First-principles data

compound & space group & case & method & remark & calculated E$_{g}$ (direct) [eV] & experiment \\
\hline
La3Ti2N3O4 & I-4m2 & at 8 GPa & LDA & - & 0.811 & - \\
Al$_{4}$N$_{3}$P & P-43m & - & PBE0 & doubtful & 1.389 & - \\
Sc$_{2}$H$_{3}$P$_{3}$O$_{9}$ & P6$_{3}$/m & - & r2SCAN & - & 5.351 & - \\
ordered PbHf$_{0.5}$Ti$_{0.5}$O$_{3}$ & P4mm & started as Cm & HSE06 & - & 4.075 & - \\
ordered Ge$_{0.25}$Sn$_{0.75}$O$_{2}$ & P312 & - & r2SCAN & - & 2.850 & - \\
ordered MoS$_{0.5}$SeTe$_{0.5}$ & P2$_{1}$/m & +1.2% biaxial strain in the (001) plane & LAK & - & 1.381 & - \\
CsRbPtCl$_{3}$Br$_{3}$ & R3m & - & LDA & - & 1.127 & - \\
TiSnO$_{4}$ & P6$_{3}$mc & - & HSE03 & - & 5.429 & - \\
α-lithia & - & at 8 GPa & HSE06@PBE & - & 7.767 & - \\
orthorhombic silicon disulfide & - & - & PBEsol0 & - & 4.828 & - \\
PtPI & - & 2D slab, +1% biaxial strain in its plane & PBE & - & 1.396 & - \\
Ge4Si & Imma & - & PBEsol & - & 0.218 & Si0.2Ge0.8 (hexagonal (lonsdaleite, 2H) random alloy, P63/mmc): band gap 0.57 eV (nanostructure, 4 K, photoluminescence) \\
Sc$_{2}$Y$_{2}$AlN$_{5}$ & C2/m & - & WC & - & 1.040 & - \\
ordered Si$_{0.5}$Ge$_{0.5}$ & P3m1 & - & PBEsol0 & - & 1.899 & - \\
LaOI & P4/nmm & - & PBE+D3(BJ) & - & 3.271 & band gap 4.82 eV (powder, diffuse reflectance) \\
ordered Ge$_{0.5}$Si$_{0.5}$O$_{2}$ & C2 & +1.5% biaxial strain in the (001) plane & HSE06@PBE & - & 6.177 & - \\
Li8SnO6 & R-3 & - & HSE06 & - & 5.852 & - \\
KAs$_{4}$O$_{6}$I & P6/mmm & +0.5% biaxial strain in the (0001) plane & PBE & - & 2.708 & - \\
alpha-quartz germania & P3$_{1}$21 & - & PW91 & - & 3.178 & band gap 6.6 eV (hexagonal, quartz type) \\
Sr$_{2}$H$_{2}$ClBr & P4mm & - & GW (G0W0 from LDA) & - & 5.935 & - \\
barium indium tantalate (Ba$_{2}$InTaO$_{6}$) & P4/mmm & -1% biaxial strain in the (110) plane & HSE06@PBE & - & 3.766 & - \\
wurtzite indium(III) antimonide & P6$_{3}$mc & started as Cmc21 & r2SCAN & doubtful: the gap is so narrow that the bands may be crossed or inverted & 0.044 & InSb (F-43m): band gap 0.16 eV \\
Cd3F2Br4 & I4/mmm & +2.4% biaxial strain in the (001) plane, other dimensions held & HSE06@PBE & - & 2.812 & - \\
Zn2HfGeO6 & R3 & at 4 GPa & HSE06@PBE & - & 5.124 & - \\
ordered Mg$_{0.25}$Cd$_{0.75}$S$_{0.5}$Se$_{0.5}$ & Cm & -3% biaxial strain in the (001) plane, other dimensions held & r2SCAN & - & 1.637 & - \\
B$_{5}$N$_{2}$As$_{3}$ & Imm2 & at 12 GPa & GFN1-xTB (tight binding) & - & 1.487 & - \\
Ba$_{2}$ZrPbO$_{6}$ & P4/mmm & - & PBEsol & - & 0.511 & - \\
Cu2Ti3TeP6O24 & R3 & - & PBE0+D3(BJ) & - & 2.893 & - \\
BaCaZr2O6 & Amm2 & - & LDA & - & 3.605 & - \\
CuAlCl$_{2}$Br$_{2}$ & Cm & on the lattice of CuGaCl2Br2 & PBE+D3(BJ) & - & 1.511 & unstrained CuAlCl2Br2 (alloy, P-42c): optical gap 4.39 eV (diffuse reflectance onset) \\
ordered Mg$_{0.5}$Zn$_{0.5}$Al$_{2}$O$_{4}$ & Cm & - & SCAN & - & 4.031 & - \\
Cd$_{2}$ZnSSe$_{2}$ & Cm & +1% biaxial strain in the (100) plane & revTPSS & - & 0.969 & - \\